When Ag1 F4 Y1 in P3, No. 143 is calculated with r2SCAN, the mean atomic volume is 12.8 Å^3/atom.

When K1 Ni1 O5 P1 in Pna2_1, No. 33 is calculated with r²SCAN+U (remark: the magnetic order is undecided), the maximum local moment m_max is 0.92 μ_B, the magnetization is 0.00 T and the abs((N_↑ − N_↓)/(N_↑ + N_↓)) at EF is 100 %.

When lead bismuth oxybromide in I4mm, No. 107 is calculated with r²SCAN+rVV10, the calculated density is 8.69 g/cm3, the energy above the convex hull of competing phases is 12 meV atom⁻¹ and the cohesion energy is 3.94 eV atom⁻¹.

When Ba1 K1 Mo2 O6 in F-43m, No. 216 is calculated with PBE+U, the ΔEf is -2.32 eV atom⁻¹.

We ran r²SCAN+U on Fe5 O26 Ti9 in P-1, No. 2 and found that its mean atomic volume is 10.4 Å^3/atom.

We ran r²SCAN+rVV10 on Cs1 Cu1 Hf1 Se3 in Cmcm, No. 63 and found that its ΔEf is -1.32 eV atom⁻¹.

When Ag1 Au1 O2 Pb1 in C2/c, No. 15 is calculated with r²SCAN+rVV10, the K0 is 59 GPa.

We ran r2SCAN on YIr2In7 in I4/mmm and found that its calculated density is 9.39 g/cm3, its energy above the convex hull of competing phases is 13 meV atom⁻¹, its cohesion energy is 3.93 eV atom⁻¹ and its Fermi-level density of states is 0.47 per eV per atom.

We ran r2SCAN on F1 Rb1 Se2 V2 in P4/mmm, No. 123 and found that its net magnetic moment μ is 0.00 μB per atom.

When Cr3Se3Br2Cl in P31m is calculated with r²SCAN+rVV10, the calculated density is 4.79 g/cm3, the energy above the convex hull of competing phases is -6 meV atom⁻¹ and the cohesion energy is 3.65 eV atom⁻¹.

We ran HSE06+D3 on trigonal yttrium oxyfluoride (remark: without LO-TO splitting) and found that its top zone-centre optical mode is 499 cm⁻¹.

When Au2 O4 Rh1 Zn1 in P2/m, No. 10 is calculated with r2SCAN, the mean atomic volume is 12.5 Å^3/atom.

When Cu4NbS4Cl in P21 is calculated with HSE06, the theoretical band gap is 2.43 eV.

We ran PBE on Cs2NaGaF6 in Fm-3m and found that its net magnetic moment μ is 0.00 μB per atom.

We ran r2SCAN on Nb2Re in P-3m1 (no spin) and found that its K0 is 243 GPa.

We ran r2SCAN on Au1 Ge1 Sc1 in P-62m, No. 189 and found that its mean atomic volume is 18.2 Å^3/atom. When Au1 Ge1 Sc1 (P63mc) is measured, the volume is 18.34 Å³/atom (diffraction).

We ran r2SCAN on Cr2S2Cl in Pnma and found that its net magnetic moment μ is 1.40 μB per atom.

When Ca1 In2 Yb1 Zn2 in P-3m1, No. 164 is calculated with r2SCAN, the net magnetic moment μ is 0.00 μB per atom.

We ran r²SCAN+rVV10 on Au5 Gd3 Mg2 in R-3m, No. 166 and found that its ΔEf is -0.76 eV atom⁻¹.

When cesium tetraperoxotantalate in I-42m, No. 121 is calculated with r2SCAN, the calculated density is 5.13 g/cm3, the energy above the convex hull of competing phases is 94 meV atom⁻¹ and the cohesion energy is 4.30 eV atom⁻¹.

When La4 Mg2 Pd1 Zn3 in Immm, No. 71 is calculated with r2SCAN, the calculated density is 5.69 g/cm3, the energy above the convex hull of competing phases is 32 meV atom⁻¹, the cohesion energy is 3.15 eV atom⁻¹ and the Fermi-level density of states is 0.90 per eV per atom.

When F2 Li2 Ni3 O3 in I4/mmm, No. 139 is calculated with r²SCAN+U, the ΔEf is -1.97 eV atom⁻¹.

We ran r2SCAN on Au1 Ca2 Sb1 in Fm-3m, No. 225 and found that its theoretical band gap is 0.52 eV.

We ran r2SCAN on C1 Gd3 Sn1 in Pm-3m, No. 221 and found that its net magnetic moment μ is 4.37 μB per atom.

When C5H9O3NS in P1, No. 1 is calculated with r²SCAN+D4, the calculated density is 1.57 g/cm3 and the energy above the convex hull of competing phases is 137 meV atom⁻¹.

We ran r²SCAN+U on Ag9 Fe1 O10 in C2/m, No. 12 and found that its net magnetic moment μ is 0.00 μB per atom.

We ran HSE06 on silver tetrachloropalladate in Cmce, No. 64 and found that its net magnetic moment μ is 0.00 μB per atom.

We ran r²SCAN+rVV10 on Na2GeBr4 in Cmmm and found that its K0 is 18 GPa.

When Ca2 Cl1 P1 in R-3m, No. 166 is calculated with r2SCAN, the calculated density is 2.39 g/cm3, the energy above the convex hull of competing phases is 15 meV atom⁻¹ and the cohesion energy is 4.15 eV atom⁻¹.

When cubic BaVO3 (double counting: following, kelvin: 600) is calculated with PBEsol+DMFT at 600 K, paramagnetic, the paramagnetic DMFT band gap is 0.0 eV, the effective mass enhancement from dynamical mean-field theory is 1.7, the Sommerfeld coefficient γ per formula unit from DMFT is 8.9 mJ/(mol K²), the maximum persistent local moment μ_loc (one Cartesian component, paramagnetic DMFT) is 0.5 μ_B and the largest single-axis instantaneous local moment from dynamical mean-field theory is 1.60 μ_B.

When Co1 Cs1 O2 in P2_12_12_1, No. 19 is calculated with r²SCAN+U, the ΔEf is -1.38 eV atom⁻¹.

When Cl1 F2 Mo1 in P4_2/mnm, No. 136 is calculated with r²SCAN+U, the calculated density is 4.17 g/cm3 and the energy above the convex hull of competing phases is 33 meV atom⁻¹.